Computed values

At the WC level, orthorhombic Mn3Fe in Pmmm, #47 (remark: doubtful) shows a density of states within about 0.2 eV of the Fermi level of 1.551 states/eV per atom and a mean Fermi velocity of 2.695 10⁵ m/s.
At the GGA-PBE level, triclinic BiLi2AsF12 in P-1, #2 (-0.8% biaxial strain in the (001) plane) shows an energy relative to the unstrained cell of 0.203 meV/atom and a mean in-plane stress, positive in tension of -0.282 GPa.
When MgTe (zincblende, F-43m) is measured, the band gap is 3.4 eV (direct, low temperature). At the HSE06@PBE level, hexagonal MgTe in P6_3/mmc, #194 shows a calculated smallest direct gap of 1.308 eV.
At the GGA-PBE level, rhombohedral ordered CdS0.75Se0.25 in R-3m, #166 (at 1.5 GPa) shows a volume of 21 Å³/atom.
According to HSE06@PBE, orthorhombic Ga3As2Sb in Imm2, #44 (-0.75% biaxial strain in the (001) plane) has a calculated smallest direct gap of 0.831 eV.
According to GGA-PBE, MnCoOS in Cm (-2% uniaxial strain along [010]) has a lattice constant a of 5.964 Å, a lattice constant b of 3.227 Å, a lattice constant c of 5.665 Å, a density of 4.960 g/cm³, a mean distance to the nearest neighbour of 2.006 Å and a shortest distance from Mn to its first shell of neighbours of 1.992 Å.
At the GGA-PBEsol level, cubic ordered Sn0.375Ge0.625 in P-43m, #215 shows a density of states within about 0.2 eV of the Fermi level of 0.055 states/eV per atom.
According to r²SCAN, tetragonal Zr3NbO8 in I4/mmm, #139 (at 1.5 GPa) has a calculated band gap of 0.0 eV.
At the GGA-PBE level, trigonal ordered Ga0.5Al0.5P0.5Sb0.5 in P3m1, #156 (on the lattice of GaAlAsSb) shows a bulk modulus of 42 GPa.
At the SevenNet-0+D3(BJ) (machine-learned potential) level, tetragonal SnZnBeGeP4 in I-4, #82 (+2.25% shear strain between [001] and [110]) shows an energy relative to the unstrained cell of 1.025 meV/atom and a shear stress of 0.762 GPa.
At the PET-OMAD-S (machine-learned potential) level, orthorhombic ordered Ti5Ge2.5Si0.5 in Amm2, #38 shows a lowest optical phonon at the zone centre (negative if imaginary) of 84.85 cm⁻¹.
At the MACE-MPA-0 (machine-learned potential) level, HfSiC2 in P63mc shows an elastic constant C44 of 10.61 GPa, a Poisson's ratio (Hill average) of 0.419, a longitudinal speed of sound in a polycrystal of 5.163 km/s, a transverse speed of sound in a polycrystal of 1.927 km/s and an elastic Debye temperature of 273.8 K.
At the GGA-PBE level, hexagonal AsTe in P6_3/mmc, #194 (started as NiAs type) shows a density of states within about 0.2 eV of the Fermi level of 0.608 states/eV per atom and a mean Fermi velocity of 8.440 10⁵ m/s.
Experiment gives SnO2 (rutile, P42/mnm) a highest zone-centre phonon of 779.5 cm⁻¹ (powder, 80 K, Raman spectroscopy). According to PET-OMat-S (machine-learned potential), SnO2 in C2221 (remark: without LO-TO splitting) has a highest zone-center phonon frequency of 881 cm-1.
At the GGA-PBEsol level, beta-FeB in Pnma, #62 (+1.6% biaxial strain in the (001) plane, other dimensions held) shows a mean distance to the nearest neighbour of 1.970 Å, a shortest distance from B to its first shell of neighbours of 1.808 Å and a longest distance from B to its first shell of neighbours of 1.808 Å.
At the GGA-PBE level, hexagonal BeLiAs in P6_3/mmc, #194 shows a formation energy of -0.4 eV/atom.
According to GGA-PBE, orthorhombic Na2K2GeSe4 in Fddd, #70 (remark: without LO-TO splitting) has a highest zone-center phonon frequency of 273 cm-1.
Experiment gives Fe (Fm-3m) a bulk modulus of 127 GPa (fcc, zero-pressure value from linear pressure fit, synchrotron X-ray diffraction). At the PET-OMat-S (machine-learned potential) level, fcc Fe in Fm-3m (remark: not the ground state) shows a bulk modulus of 105 GPa.
At the GGA-PBE level, orthorhombic NiPtV in Pmmm, #47 shows a density of states within about 0.2 eV of the Fermi level of 0.799 states/eV per atom.
At the GGA-PBEsol level, hexagonal ordered InGa0.5Al0.5O3 in P-6m2, #187 shows a static dielectric constant of 11.
At the PET-OMat-S (machine-learned potential) level, CuInSe2 in R3m (+1% uniaxial strain along [11-20]) shows an energy relative to the unstrained cell of 0.446 meV/atom and a uniaxial stress, positive in tension of 0.573 GPa.
As measured, unstrained AlF3 (R-3c) has a volume of 10.92 Å³/atom (diffraction). At the DFT-LDA level, cubic AlF3 in Pm-3m, #221 (-3% biaxial strain in the (001) plane) shows a volume of 11 Å³/atom.
According to LDA+U, Cu2GaAlO4 in P-3m1 (remark: doubtful) has a hole mass (harmonic mean over directions) of 2.829 m_e.
Experiment gives unstrained TiO2 (anatase, I41/amd) a refractive index of 2.52. Experiment gives unstrained TiO2 (rutile, P42/mnm) an electronic permittivity of 7 (single crystal, direction not clearly stated). According to GGA-PBEsol, TiO2 in P6222 (+3% shear strain between [1-100] and [11-20]) has a mean electronic relative permittivity of 3.666 and a long-wavelength refractive index (mean over directions) of 1.915.
At the r²SCAN level, hexagonal Bi5In in P-62m, #189 (remark: doubtful) shows a density of states within about 0.2 eV of the Fermi level of 0.517 states/eV per atom.
According to rev-vdW-DF2, orthorhombic CdSnSbBi in Pmm2, #25 (-2% biaxial strain in the (100) plane) has a longest distance from Sn to its first shell of neighbours of 3.605 Å and a strain normal to the (100) plane of 2.565 %.
According to r²SCAN, LaAgO2 in R-3m has a density of 5.973 g/cm³, a mean distance to the nearest neighbour of 2.137 Å, a lattice constant a of 3.814 Å, a lattice constant c of 18.45 Å and a mean distance from the La site to its 6 nearest neighbours of 2.434 Å.
At the GGA-PBEsol level, tetragonal ordered InP0.5As0.5 in P-4m2, #115 shows a volume of 27 Å³/atom.
According to rigid-ion Morse (force field), orthorhombic ordered SrZr0.5Ti0.5O3 in Pmm2, #25 (at 8 GPa) (remark: doubtful) has a volume of 13 Å³/atom.
According to RPBE, ZrSn3C4 in P-43m (+0.5% uniaxial strain along [001]) has a calculated band gap of 1.7 eV.
According to PET-OMat-S (machine-learned potential), A15 Nb3Al in Pm-3n (+0.5% uniaxial strain along [110]) has an energy relative to the unstrained cell of 0.171 meV/atom and a uniaxial stress, positive in tension of 0.548 GPa.
At the GFN1-xTB (tight binding) level, spinel Ga2CdO4 (+1% biaxial strain in the (001) plane, other dimensions held) shows an energy relative to the unstrained cell of 1.325 meV/atom and a mean in-plane stress, positive in tension of 1.687 GPa.